{"compound": "Li6Hf2O7", "space_group": "C2/c", "system": "uniaxial [100] strain of +1.2%", "method": "GGA-PBE", "unit-cell edge length a [Å]": 10.55, "lattice constant b [Å]": 5.961, "c lattice constant [Å]": 10.16, "volumetric mass density [g cm⁻³]": 5.396, "average nearest-neighbor distance [Å]": 2.009, "shortest Hf nearest-neighbour distance [Å]": 2.033, "expt.": "Li6Hf2O7 (C2/c): a = 10.416, b = 5.968, c = 10.159 Å (powder X-ray diffraction, on the paper's own axes)"}
{"compound": "Dy2Ni2P3", "space_group": "Cmcm", "method": "GGA-PBE", "unit-cell edge length a [Å]": 3.897, "lattice constant b [Å]": 16.72, "c lattice constant [Å]": 6.858}
{"compound": "Ba3ZrTi2O9", "space_group": "Cmm2", "system": "10 GPa", "method": "GGA-PBEsol", "unit-cell edge length a [Å]": 5.611, "lattice constant b [Å]": 16.84, "c lattice constant [Å]": 4.039, "volumetric mass density [g cm⁻³]": 6.467, "average nearest-neighbor distance [Å]": 2.090, "shortest Ba nearest-neighbour distance [Å]": 2.730}
{"compound": "Hf2FeRh5B2", "space_group": "P4/mbm", "method": "GGA-PBE", "unit-cell edge length a [Å]": 9.115, "c lattice constant [Å]": 3.236}
{"compound": "TiTa2Nb3N6", "space_group": "P3m1", "system": "biaxially strained by -1.6% in the (0001) plane", "method": "r²SCAN", "unit-cell edge length a [Å]": 2.894, "c lattice constant [Å]": 17.19, "volumetric mass density [g cm⁻³]": 10.29, "average nearest-neighbor distance [Å]": 2.194, "shortest Ta nearest-neighbour distance [Å]": 2.186, "distance from Ta to its farthest first-shell neighbor [Å]": 2.215}
{"compound": "YScAlInN4", "space_group": "Cm", "method": "r²SCAN", "unit-cell edge length a [Å]": 10.61, "lattice constant b [Å]": 3.171, "c lattice constant [Å]": 5.783, "volumetric mass density [g cm⁻³]": 5.696, "average nearest-neighbor distance [Å]": 2.133, "cell angle beta (conventional cell) [deg]": 96.21}
{"compound": "tetragonal SrZrO3", "system": "biaxially strained by -1.2% in the (001) plane", "method": "GGA-PBEsol", "unit-cell edge length a [Å]": 5.675, "c lattice constant [Å]": 8.386, "volumetric mass density [g cm⁻³]": 5.579, "average nearest-neighbor distance [Å]": 2.177, "shortest Sr nearest-neighbour distance [Å]": 2.574, "distance from Sr to its farthest first-shell neighbor [Å]": 2.837, "expt.": "unstrained SrZrO3 (tetragonal perovskite, I4/mcm): density 5.3 g/cm³ (1173 K, theoretical density); unstrained SrZrO3 (tetragonal, I4/mcm): a = 5.85, c = 8.295 Å (high-temperature form, above 900 C)"}
{"compound": "MgZn4S5", "space_group": "R3m", "method": "GGA-PBE", "unit-cell edge length a [Å]": 3.883, "c lattice constant [Å]": 47.71, "volumetric mass density [g cm⁻³]": 3.567, "average nearest-neighbor distance [Å]": 2.366}